Simulation summary

ZnHfO3 [#161] | r2SCANh | mean atomic volume: 11.5 Å³/atom
LiAsTeS [#5] | r2SCAN+D4 | mean atomic volume: 23.9 Å³/atom
LiCu3ZrS4 [#215] | HSE06 | magnetization M: 0.00 μ_B/atom
Ac2NiCoO6 [P4/mmm] | r²SCAN | largest local moment: 1.44 μ_B | saturation magnetic polarisation J_s: 0.30 T | Fermi-level spin polarization magnitude: 50 % | E(lowest non-FM order) − E(FM): 17 meV per magnetic atom
ordered Hg0.5Cd0.5Te [#160] | HSE06 | calculated band gap E_g: 0.59 eV
RbAlO2 [Fd-3m] | r2SCAN+rVV10 | density: 3.75 g/cc | formation energy ΔE_cp relative to the most competing phases: 27 meV/atom | E_coh: 5.38 eV/atom
normal spinel MgIn2S4, ISPIN = 1 | r²SCAN | density: 4.03 g/cc | E_coh: 3.66 eV/atom [lab value: MgIn2S4 (spinel, Fd-3m): density 4.132 g/cm³ (X-ray density)]
ReF4 [#2] | r²SCAN | formation energy: -2.22 eV/atom
AcBiPo [#139] | r²SCAN | formation energy: -1.25 eV/atom
Be4Cr3O13 [#215] | r2SCAN+U | magnetization M: 0.00 μ_B/atom
FeCoIr2 [#123] | r²SCAN | calculated band gap E_g: 0.00 eV
LaLuPt2 [#63] | r²SCAN | calculated band gap E_g: 0.00 eV
Zr3Bi [Pm-3m] | r²SCAN | mean atomic volume: 23.0 Å³/atom
AuICl [#122] | HSE06 | calculated band gap E_g: 0.94 eV
Ga4SiSe2 [#160] | PBE | mean atomic volume: 24.3 Å³/atom
SrIBr [#62] | r2SCAN+rVV10 | calculated band gap E_g: 4.43 eV [lab value: optical gap 5.7 eV (78 K)]
NaAl2H7 [#74] | r²SCAN | density: 1.38 g/cc | E_coh: 2.60 eV/atom
La2Pt2Bi [#127] | PBE | mean atomic volume: 25.8 Å³/atom
HgNb2O6 [Pbcn] | r²SCAN | density: 6.95 g/cc | formation energy ΔE_cp relative to the most competing phases: 5 meV/atom | E_coh: 5.72 eV/atom
LuMgScSe4 [Imma] | r²SCAN | mean atomic volume: 25.9 Å³/atom
Na7Fe6O13 [#148] | r2SCAN+U (remark: the magnetic order is undecided) | magnetization M: 0.04 μ_B/atom
Li2PbGeS4 [#121] | r2SCANh | calculated minimum direct band gap: 3.22 eV | calculated band gap with SOC: 2.29 eV | density: 4.21 g/cc | formation energy ΔE_cp relative to the most competing phases: -14 meV/atom [lab value: band gap 2.41 eV (tetragonal), density 4.244 g/cm³ (tetragonal, 173 K, calculated from X-ray cell)]
NiCuSi [#189] | r²SCAN | magnetization M: 0.00 μ_B/atom
Sr2CrMoO5 [#107] | r²SCAN | density: 5.59 g/cc | formation energy ΔE_cp relative to the most competing phases: 200 meV/atom | E_coh: 5.46 eV/atom | electronic density of states at the Fermi level N(E_F): 0.15 per eV per atom